Simulation summary

triclinic AlSn2Bi (space group P-1)
functional: r²SCAN+rVV10
atomic volume: 26.1 Å^3/atom

cubic Nb3Ni (space group Pm-3n)
functional: DFT-r2SCAN
bulk modulus B: 192 GPa

tetragonal ZrCO4 (space group I41/amd)
functional: r²SCAN+rVV10
calculated band gap: 4.71 eV

tetragonal TlPm4Se3 (space group I4/mmm)
functional: r²SCAN+rVV10
heat of formation: -1.76 eV atom⁻¹

trigonal K2LaTi2OsO9 (space group P-3m1)
functional: r²SCAN+U
maximum on-site magnetic moment: 1.22 μB
spontaneous magnetization: 0.00 T
energy of the lowest non-ferromagnetic order relative to the ferromagnetic state: -90 meV per magnetic atom

monoclinic Au2MoS4 (space group P21/m)
functional: r²SCAN+rVV10
ρ: 7.01 g/cc
energy above the lowest-energy combination of other phases: 88 meV per atom
cohesive energy per atom: 4.09 eV atom⁻¹
N(EF): 0.03 per eV per atom

tetragonal Cr4B (space group P-4m2)
functional: DFT-r2SCAN
atomic volume: 11.0 Å^3/atom

monoclinic copper(II) molybdate (space group C2/c)
functional: r²SCAN+U
net magnetic moment μ: 0.17 μB/atom

tetragonal Nb2VGa (space group P42/mmc)
functional: DFT-r2SCAN
atomic volume: 16.4 Å^3/atom

Ta2CuB2 (space group C2/m)
functional: DFT-r2SCAN
calculated band gap: 0.00 eV

monoclinic KVMoO6 (space group Cm)
functional: DFT-HSE06
calculated min. direct gap: 4.34 eV

trigonal Mn2Fe2O5 (space group P3m1)
functional: the RPA on the spins' coupling (on r²SCAN+U's orbitals)
RPA energy difference ΔE = E(AFM) − E(FM): -259 meV per magnetic atom

monoclinic GaS2 (space group Cc)
functional: r²SCAN+rVV10
atomic volume: 23.7 Å^3/atom

tetragonal SrAg2O2 (space group I41/amd)
functional: DFT-r2SCAN
heat of formation: -1.28 eV atom⁻¹

orthorhombic FeAlSb (space group Ima2), no spin
functional: r²SCAN+rVV10
heat of formation: 0.15 eV atom⁻¹

triclinic Li31Mg8Mn7N28 (space group P1)
functional: r²SCANh
heat of formation: -0.63 eV atom⁻¹

rhombohedral Cu3WO6 (space group R-3)
functional: r²SCAN+U
atomic volume: 10.5 Å^3/atom
expt.: Cu3WO6 (Pa-3): volume 11.75 Å³/atom (diffraction)

Sb2SiTe5 (space group R-3m)
functional: r²SCAN+rVV10
heat of formation: -0.02 eV atom⁻¹

cubic sodium tetraselenoantimonate (space group I-43m)
functional: r²SCAN+rVV10
bulk modulus B: 24 GPa

triclinic Sc3Sn4B (space group P-1)
functional: DFT-r2SCAN
atomic volume: 21.8 Å^3/atom

hexagonal Sr4SiSe2 (space group P63/mmc)
functional: DFT-r2SCAN
ρ: 4.02 g/cc
energy above the lowest-energy combination of other phases: 200 meV per atom
cohesive energy per atom: 3.77 eV atom⁻¹

orthorhombic Sr3Co2O5Br2 (space group Imm2)
functional: r²SCAN+U+rVV10
shear modulus: 36 GPa
Young's modulus E: 88 GPa

orthorhombic CrO(PO4) (space group Pnma)
functional: r²SCAN+U
ρ: 3.23 g/cc
energy above the lowest-energy combination of other phases: 32 meV per atom

monoclinic CuMoF5 (space group C2/c)
functional: r²SCAN+U
calculated min. direct gap: 1.22 eV